DFT results

| formula | space group | case | functional | remark | highest phonon wavenumber at q = 0 (without LO–TO splitting) [cm-1] | measured |
|---|---|---|---|---|---|---|
| AlNTi₃ | Pm3̄m, #221 | - | DFT-LDA | without LO-TO splitting | 671 | - |
| ordered Mg₀.₂₅Zn₀.₇₅S | P3m1, #156 | - | DFT (PBEsol) | without LO-TO splitting | 389 | - |
| Cd₂SeTe₂Zn | P3m1, #156 | - | Stillinger-Weber (force field) | without LO-TO splitting | 290 | - |
| MgN₂Si | P3m1, #156 | +1.5% biaxial strain parallel to (0001), zero out-of-plane strain | RPBE | without LO-TO splitting | 996 | unstrained MgN2Si (wurtzite-derived orthorhombic, Pna21): highest zone-centre phonon = 1026 cm⁻¹ (powder, Raman) |
| ordered Sn₀.₅Si₀.₅Se₂ | Cmmm, #65 | - | MACE-MPA-0 (machine-learned potential) | without LO-TO splitting | 250 | - |
| MgZnO2 | Pmn21 | -2.4% uniaxial strain along [001] | DFT (PBE) | without LO-TO splitting | 604 | - |
| AlCu₄Ni₂Pt | R3̄m, #166 | - | PET-OMat-S (machine-learned potential) | without LO-TO splitting | 311 | - |
| As₂Pd₂Sr | I4/mmm, #139 | under 8 GPa | PET-MAD-S 1.6 (machine-learned potential) | without LO-TO splitting | 249 | - |
| CuAu-I ordered In₀.₅Ga₀.₅As | - | +3% [110] uniaxial strain | AM05 | without LO-TO splitting | 234 | - |
| GeSi3 | Pmn21 | - | SevenNet-0 (machine-learned potential) | without LO-TO splitting | 387 | Si0.75Ge0.25 (diamond-type random alloy, Fd-3m): highest zone-centre phonon = 502 cm⁻¹ (film, 300 K, Raman scattering) |
| rutile GeO₂ | - | +2% [001] uniaxial strain | DFT-LDA | without LO-TO splitting | 847 | unstrained GeO2 (rutile-type, P42/mnm): highest zone-centre phonon = 873 cm⁻¹ (300 K, micro-Raman spectroscopy) |
| CrSnO3 | R3 | - | PET-OMat-S (machine-learned potential) | not the ground state; without LO-TO splitting | 599 | - |
| TiTaCSi | R3m | - | MACE-MPA-0 (machine-learned potential) | without LO-TO splitting | 547 | - |
| AsBaNi₂Sb | I4mm, #107 | - | DFT (PBEsol) | without LO-TO splitting | 237 | - |
| ordered PbS₀.₅Se₀.₅ | P4/mmm, #123 | - | DFT (r2SCAN) | without LO-TO splitting | 88 | - |
| rutile O₂Sn | - | biaxially strained by -1.5% in the (001) plane | DFT (PBE) | without LO-TO splitting | 731 | unstrained O2Sn (rutile, P42/mnm): highest zone-centre phonon = 782 cm⁻¹ (single crystal, B2g, Raman active) |
| hcp Mg | - | - | PET-OMAD-S (machine-learned potential) | without LO-TO splitting | 251 | highest zone-centre phonon = 7.23 THz (hcp, 290 K, Γ3+ mode, from force-constant fit to measured phonon data) |
| CoI₆MnTl₂ | P3̄m1, #164 | - | PET-OMat-S (machine-learned potential) | without LO-TO splitting | 150 | - |
| FeNi7 | Fm-3m | - | EAM (force field) | without LO-TO splitting | 319 | - |
| Ca₃HgO₄ | P4/mmm, #123 | - | SevenNet-l3i5 (machine-learned potential) | without LO-TO splitting | 488 | - |
| AlB2-type B₂Lu | P6/mmm, #191 | - | PBE+rVV10L | without LO-TO splitting | 681 | - |
| Ta2Si | I4/mcm | -1% biaxial strain in the (100) plane | MACE-MPA-0 (machine-learned potential) | without LO-TO splitting | 388 | - |
| BIn₂OZr₄ | P3̄m1, #164 | - | PET-OMat-S (machine-learned potential) | without LO-TO splitting | 538 | - |
| Hf₂Nb | P3̄m1, #164 | - | PET-OMat-S (machine-learned potential) | without LO-TO splitting | 188 | - |
| CdI2-type PtSe₂ | - | - | DFT-LDA | without LO-TO splitting | 220 | - |
| B2 AlNi | - | biaxially strained by -1.6% in the (111) plane | DFT (PBE) | without LO-TO splitting | 320 | - |
| LaYO3 | P3m1 | +1.5% uniaxial strain along [0001] | DFT (PBEsol) | without LO-TO splitting | 488 | - |
| Ge₇Si₅ | C2, #5 | - | GFN1-xTB (tight binding) | without LO-TO splitting | 397 | - |
| Si₂TiV | Cmmm, #65 | - | DFT (PBEsol) | without LO-TO splitting | 394 | - |
| Mg₃SeTe₂ | P3m1, #156 | biaxially strained by +0.5% in the (0001) plane | DFT (PBEsol) | without LO-TO splitting | 299 | - |
| Bi₂O₆PbTi | R3, #146 | - | MACE-MPA-0+D3(BJ) (machine-learned potential) | without LO-TO splitting | 574 | - |
| HfN₅Ti₂V₂ | R3̄m, #166 | - | GFN1-xTB (tight binding) | doubtful: it relaxed to a cell whose proportions differ from the given one's by over 8%; without LO-TO splitting | 495 | - |